DFT results

CaBaGe [#129] | r2SCAN+rVV10 | density: 4.13 g cm⁻³ | signed distance to the hull of all other phases (positive above): -35 meV atom⁻¹ | crystal binding energy relative to isolated atoms: 3.57 eV per atom
Ta2O3I4 [#12] | r2SCAN+rVV10 | V/N: 27 Å³/atom
LuCsO2 [#194] | hybrid DFT (HSE06) | net spin moment: 0.0 Bohr magnetons per atom
Cu6Li19Cl17 [#65] | optB86b-vdW | heat of formation: -1.6 eV per atom
LuPb2SbO6 [#146] | DFT (r2SCAN) | V/N: 14 Å³/atom
NaBaAu2Sb2 [P-3m1] | r2SCAN+rVV10 | net spin moment: 0.0 Bohr magnetons per atom
MgAl2O4 spinel [Fd-3m] | hybrid DFT (HSE06) | heat of formation: -3.1 eV per atom; vs measured: formation enthalpy -2288 kJ/mol (spinel, 298 K)
Pt3BaP4 [#191] | DFT (r2SCAN) | net spin moment: 0.0 Bohr magnetons per atom
BeOsRu2 [#123] | DFT (r2SCAN) | V/N: 12 Å³/atom
BaHgI2 [Fm-3m] | hybrid DFT (HSE06) | calculated band gap E_g: 2.8 eV
WTiSb2O8 [#1] | hybrid DFT (HSE06) | calculated band gap E_g: 3.2 eV
SrRh3B2 [P6/mmm] | DFT (r2SCAN) | r2SCAN resistivity of a square wire of width 8 nm at 300 K: 27.0 μΩ cm
hexagonal TaB2 | PBEsol, at 300 K with vibrations | atomic volume at 300 K with phonon contributions (PBEsol): 9.13 Å³/atom; vs measured: volume 8.90 Å³/atom (diffraction)
NiAs-type TiTe [#194], ISPIN = 1 | r2SCAN+rVV10 | V/N: 21 Å³/atom; vs measured: TiTe (P63/mmc): volume 20.34 Å³/atom (diffraction)
NaAlF4 [Pnma] | r2SCAN, of the electrons alone, at long wavelengths | index of refraction: 1.360 | linear birefringence: 0.009
ScKSeS [#166] | hybrid DFT (HSE06) | calculated smallest direct gap: 2.84 eV
Os2LaSrN4 [#139] | DFT-PBEsol | electrical resistivity due to phonon scattering at 300 K along the least resistive direction: 6.64 μΩ cm | maximum-to-minimum directional resistivity ratio: 5.44 | resistivity due to phonon scattering at 77 K, calculated with Ziman's formula: 1.21 μΩ cm | phonon-limited TCR at 300 K: 0.424 % per K | τ_Drude(300 K): 15.5 fs | plasma frequency (PBEsol): 5.88 eV
LiBaVO4 [I-4] | DFT (r2SCAN) (remark: without LO-TO splitting) | highest phonon wavenumber at q = 0 (without LO–TO splitting): 855 1/cm
CuBe2 [Fd-3m] | DFT (r2SCAN) | solar absorption efficiency of a flat surface: 41 % | localized surface plasmon resonance quality factor −ε_1/ε_2 at 800 nm: 0.45 | reflectivity at 800 nm: 62 % | daylight transmittance at a film thickness of 10 nm: 36 %
K2CsBP2 [#139] | hybrid DFT (HSE06) | calculated band gap E_g: 2.6 eV
AlCo2LiO4 [#7] | r2SCAN+U | heat of formation: -2.1 eV per atom
sulvanite-type NbCu3Se4, temperature: 300 | Boltzmann equation in PBEsol | average lattice thermal conductivity at 300 K (PBEsol): 6.00 W/m·K
Ir3Sn7 [Im-3m] | r2SCAN+rVV10 | V/N: 21 Å³/atom; vs measured: volume 20.45 Å³/atom (diffraction)
Sr2TaO3N [Immm] | hybrid DFT (HSE06) | calculated band gap E_g: 1.8 eV
LiZrSb [P63/mmc] | DFT (r2SCAN) | largest local moment: 0.56 Bohr magnetons | magnetisation μ_0M: 0.18 T | magnitude of the spin polarisation of the Fermi-level density of states: 29 % | energy gain of the FM state over the most stable alternative spin configuration: 19.5 meV per magnetic atom
IrLuSi [#62], temperature: 1200 | PET-MAD | mean linear thermal expansion coefficient from 300 to 1200 K by molecular dynamics with a universal interatomic potential: 11.7 ×10⁻⁶ K⁻¹ | largest minus smallest linear CTE along the crystallographic axes (300 to 1200 K, molecular dynamics with a foundation potential): 5.4 ×10⁻⁶ K⁻¹
BaB2C6 [#66] | DFT (r2SCAN) | heat of formation: -0.2 eV per atom
PtSiS [#61] | DFT (r2SCAN) | density: 8.50 g cm⁻³ | crystal binding energy relative to isolated atoms: 5.26 eV per atom
TlTe [Fm-3m] | r2SCAN+rVV10 | V/N: 32 Å³/atom; vs measured: TlTe (I4/mcm): volume 32.37 Å³/atom (diffraction)
B33 NiHf | DFT (r2SCAN) | net spin moment: 0.0 Bohr magnetons per atom
WB2 [#59] | DFT (r2SCAN) | V/N: 10 Å³/atom; vs measured: WB2 (P6/mmm): volume 8.03 Å³/atom (diffraction)
SnNa2O2 [#15] | r2SCAN+rVV10 | density: 4.07 g cm⁻³ | signed distance to the hull of all other phases (positive above): 20 meV atom⁻¹ | crystal binding energy relative to isolated atoms: 3.91 eV per atom